Computed values

Within PW91, ordered W0.75Mo0.25 in P2/m, #10 is found to have an enthalpy of formation of 0.00 eV per atom.

A sheet of PtSSe (two layers, turned 180°, Se over S) was studied in PBE+D3(BJ) (remark: doubtful), where its VBM depth below vacuum equals 6.28 eV.

ordered Mg2Zn0.5Cd0.5As2 in P-4m2, #115 (m/n superlattice, m = 1, n = 1) was studied in PBE, where its N(E) within ~0.4 eV of EF equals 0.154 states/eV per atom.

scandium orthotantalate (ScTaO4) in Cmmm, #65 was studied in PBE, where its V/N equals 12.2 A^3/atom.

Within LAK, Mo2Ta in Fmmm, #69 is found to have a N(E) within ~0.4 eV of EF of 0.523 states/eV per atom.

Measurements on SnCsIBr2 (alloy, Pm-3m) find a band gap of 1.62 eV (diffuse reflectance). SnCsIBr2 in P4/mmm, #123 was studied in PBE0@PBE, where its theoretical energy gap equals 1.55 eV.

SbAsFeGaO6 in R3, #146 (m/n superlattice, m = 1, n = 1) was studied in r2SCAN (remark: not the ground state), where its maximum spin magnetic moment on a single atom equals 4.076 μ_B.

Within PBE, PbAuO2 in P63/mmc, #194 (remark: doubtful) is found to have an enthalpy of formation of -0.57 eV per atom.